Calculated properties

According to DFT-PBEsol, Ge substituting for Sn (next to 2 Bi, 6 Sc and 4 Sn) in Sc2Sn3Bi (I41/amd) (1 in 12) (remark: doubtful: it relaxed to a cell whose proportions differ from the given one's by over 8%) has a substitution energy E_sub of 0.12 eV.
According to DFT-HSE06, Al4InPAs4 (Cm) has an a-axis length of 13.41 Å, a b-axis lattice constant of 4.041 Å, a cell length c of 9.922 Å, a density of 3.928 g cm⁻³, a mean nearest-neighbour distance of 2.442 Å and a conventional-cell β of 119.5 degrees.
At the r²SCAN+SOC level, a neutral H interstitial in AlSrSi2 (P-3m1) (32-atom cell, from the pure elements) shows a defect formation enthalpy ΔH_f of 0.07 eV.
According to r²SCAN+SOC, MoWNb2C4 (P3m1) has a density of states N(E) averaged over approximately E_F ± 0.2 eV of 0.430 states/eV per atom.
At the DFT-r2SCAN level, ZnMg7Hg2Se2Te8 (Cm) (remark: doubtful: it includes the strain energy of another functional's geometry) shows a heat of formation of -0.89 eV atom⁻¹.
At the DFT-HSE06 level, AuPt2Te3(0001) surface (P-3m1) (15.3 Å film) shows a calculated band gap of 0.00 eV.
At the DFT-r2SCAN level, Al3Ag4 (R3m) (remark: doubtful) shows a density of states N(E) averaged over approximately E_F ± 0.2 eV of 0.301 states/eV per atom.
At the DFT (LDA) level, a sheet of La2PbI2 (P-3m1) (2 layers) shows an ionization energy of 4.68 eV.
At the DFT-r2SCAN level, Cs2NaUCl6 (Fm-3m) shows a heat of formation of -2.28 eV atom⁻¹. As measured, it has a formation enthalpy of -2200 kJ/mol (298.15 K, solution calorimetry).
According to r²SCAN+SOC, a neutral Au interstitial in trigonal BaSi2 (27-atom cell, Ba-rich) has a defect formation enthalpy ΔH_f of 1.39 eV.
According to optB88-vdW, TlBaAs(11-20) surface (P3m1) (11.5 Å film) has an electron affinity of 3.14 eV.
According to DFT-HSE06, a Mo substitutional on Bi (site 2 of 2) in triclinic TaBiO4 (1 in 4) has a calculated occupied-unoccupied gap of 2.218 eV and a total spin moment m_s of the cell of 3 Bohr magnetons.